Simulation summary

Compound & Space group & System & measured & Method & Remark & Computed bandgap [eV] \\
\hline
CuBiO4 & I-4 & - & - & r2SCANh & - & 1.35 \\
K2TlVSe4 & I-42m & at 1.5 GPa & - & LMBJ & - & 1.57 \\
LuBiO2I2 & P4mm & - & - & r2SCAN+rVV10 & - & 2.30 \\
C₂CuV₄Zn & P6̄m2 & - & - & HSE & - & 0.00 \\
SnZn & C2/m & - & - & WC & - & 0.00 \\
BrCa₄ClH₆ & C2/m & - & - & GGA-PBEsol & doubtful: it relaxed to a cell whose proportions differ from the given one's by over 8% & 1.34 \\
InSSb₃Se₃Te₂ & Cm & - & - & HSE06+D3(BJ) & - & 0.66 \\
diamond (C) & - & - & band gap 5.4 eV (diamond, 298 K) & HISS & - & 6.10 \\
AuPd3In2 & Amm2 & on the lattice of AuAg3In2 & - & N12 & - & 0.00 \\
Mo₈NbTa & P1̄ & - & - & optB88-vdW & - & 0.00 \\
AgAu₅Cd₂ & I4/mmm & - & - & r²SCAN & - & 0.00 \\
HfNiCuIn & F-43m & -2% biaxial strain in the (001) plane & - & HSE & - & 0.00 \\
AlIn₃P₄ & I4̄2m & on the lattice of In3AlAs4 & AlIn3P4 (alloy, P63mc): band gap 2.05 eV (nanostructure, 300 K, cathodoluminescence) & GGA-PBEsol & - & 0.54 \\
Fe₂Pt & Cmmm & - & - & PBEsol+SOC & - & 0.00 \\
C₂HfTa & Pmmn & - & - & HSE & - & 0.00 \\
Ge₂SnTe₃ & Cm & - & - & TASK & - & 0.32 \\